First-principles data

1. Ga1 In4 Sc5 (P4/mmm, #123), neutral indium-on-gallium antisite (InGa), 40-atom cell, from the pure elements: BEEF-vdW (remark: doubtful: it includes the strain energy of another functional's geometry) ΔEf 0.60 eV
2. LaZn4 (Cmcm): MACE-MPA-0 (machine-learned potential) formation enthalpy -0.34 eV per atom [experiment: formation enthalpy = -162 kJ/mol (give or take 0.031, at 298 K, by solution calorimetry in tin)]
3. zinc-blende BeSe (F-43m), C substituting for Se, 1 in 27: LDA calculated largest gap near EF 2.347 eV, calculated E_LUMO − E_HOMO 0.000 eV [experiment: undoped BeSe (F-43m): band gap = 4.2 eV]
4. Au3 Cu1 Zr2 (P4mm, #99): PBEsol cell volume per atom 17.5 Å³ per atom
5. Mg5In2Ga (I4/mmm), (100) surface, 4.5 Å film: HSE06 near-Fermi-level density of states (DOS, window half-width ≈ 0.2 eV) 0.370 states/eV per atom
6. MgCdSSe (Pmc21), Bi substituting for S, 1 in 8: PBEsol total spin magnetic moment of the cell 1 μ_B, largest atomic spin magnetic moment 0.300 μ_B
7. B1 InAs, (110) face, 16.0 Å film: v2-sregTM E_vac − EF 4.69 eV [experiment: InAs (F-43m): work function = 4.9 eV (single crystal, (110) face, n-type)]
8. wolframite-type MgMoO₄, (110) face, 7.2 Å film: HSE06 IP 8.71 eV
9. Cd1 Hg4 Te5 (Imm2, #44): r2SCAN calculated E_gap 0.00 eV [experiment: Hg0.8Cd0.2Te (alloy, F-43m): band gap = 0.16 eV (298 K, optical absorption)]
10. LaYSbO2 (I4mm), (100) surface, 3.9 Å film: HSE06 (remark: doubtful: it includes the strain energy of another functional's geometry) γ_surf 0.78 J/m^2
11. PdNiGe (P4/nmm): LDA near-Fermi-level density of states (DOS, window half-width ≈ 0.4 eV) 0.236 states/eV per atom
12. Ru1 Sc1 Ta2 (Immm, #71), (010) face, 4.5 Å film: HSE06 calculated E_gap 0.00 eV